PET-OMat-S (machine-learned potential) run on Sn3RhCa3 [C2/m, No. 12] finished: bulk modulus = 47 GPa
r²SCAN run on InNb4SiC2 [P-6m2, No. 187], neutral vacancy on the silicon sublattice, 32-atom host supercell finished: mean outward shift of the defect site's first shell of neighbours = 0.005 Å, largest shift of a host atom = 0.102 Å
MS0 run on Al2In3P5 [C2, No. 5] finished: hole mass (harmonic mean over directions) = 0.290 m_e
LDA run on NbSe2Br2 [C2/m, No. 12], two-dimensional (2D) nanosheet, 2-layer stack finished: electron affinity = 4.38 eV
AM05 run on RbNbCl6 [R-3] (remark: doubtful) finished: mean electron effective mass = 1.90 electron masses
PBEsol run on Nb2LaO6 [C2/m, No. 12] finished: lowest optical phonon at the zone centre (negative if imaginary) = 64.67 cm⁻¹
HSE12s run on Nb4VGe3 [I4/mcm], (101) surface, 11.2 Å film (remark: doubtful: it includes the strain energy of another functional's geometry) finished: surface energy = 2.18 J/m²
MACE-MPA-0 (machine-learned potential) run on barium cuprate (10-10) [P3121, No. 152], 16.3-Å-thick slab finished: surface energy = 0.70 J/m²
HSE06 run on PtZrSi2 [Cmcm, No. 63], arsenic substitutional on silicon (3-fold site), sublattice concentration 1/36 finished: substitution energy = 0.81 eV
PBEsol run on Mo2TaTi (110) [P4mm, No. 99], 11.1-Å-thick slab finished: surface energy = 2.65 J/m²
HISS+SOC run on zirconia (010) [C2/m, No. 12], 16.3-Å-thick slab finished: calculated smallest direct gap = 6.205 eV [experiment: bulk ZrO2 (monoclinic, P21/c): smallest direct gap = 5.3 eV (electron energy loss spectroscopy)]
AM05 run on D019 SnTi3 [P63/mmc, No. 194], lead substitutional on tin, sublattice concentration 1/6 (remark: doubtful: it includes the strain energy of another functional's geometry) finished: substitution energy = 1.01 eV